Simulation summary

Task: estimate the PET-MAD-S 1.6 (machine-learned potential) result for rhombohedral sodium yttrium fluoride (NaYF4) in R-3m.
Answer: energy of formation -3.97 eV per atom
In the lab, NaYF4 (alloy, P-6) shows a formation enthalpy of -2311 kJ/mol (298 K, oxide melt solution calorimetry).

Q: What does PBE give for hexagonal ordered W0.25Mo0.75N in P-6m2 (-3% (0001) biaxial strain)?
A: The lattice constant a is 2.775 Å, the lattice constant c is 11.64 Å, the density is 11.29 g/cm³, the mean distance to the nearest neighbour is 2.138 Å, the shortest distance from N to its first shell of neighbours is 2.115 Å and the longest distance from N to its first shell of neighbours is 2.232 Å.

Task: estimate the GFN1-xTB (tight binding) result for orthorhombic NbW2MoS8 in Pmm2 (-1% (010) biaxial strain).
Answer: density of states within about 0.4 eV of the Fermi level 0.292 states/eV per atom, energy relative to the unstrained cell 1.946 meV/atom and mean in-plane stress, positive in tension -2.019 GPa

Q: What does PBE give for tetragonal La2ZnTi3O10 in I-4m2 (-0.5% (001) biaxial strain)?
A: The volume is 12.6 Å³ per atom.

Q: What does PET-OMAD-S (machine-learned potential) give for trigonal ordered Cd0.5Zn0.5Te in P3m1?
A: The shear modulus (Hill average) is 16.92 GPa, the Young's modulus (Hill average) is 44.89 GPa, the elastic constant C11 is 64.42 GPa, the elastic constant C12 is 32.82 GPa, the elastic constant C13 is 28.03 GPa and the elastic constant C33 is 82.20 GPa.

Q: What does LDA give for trigonal CuCdGaO3 in P3m1 (remark: doubtful: the average over energy may be far from the value at the Fermi level itself, and can even change the other way)?
A: The density of states within about 0.2 eV of the Fermi level is 0.577 states/eV per atom.

Task: estimate the PBEsol result for Hg2SSe in R3m (remark: without LO-TO splitting).
Answer: top optical phonon 244 cm⁻¹

Task: estimate the HSE06@PBE result for tetragonal barium orthostannate (Ba2SnO4) in I4/mmm.
Answer: calculated smallest direct gap 4.277 eV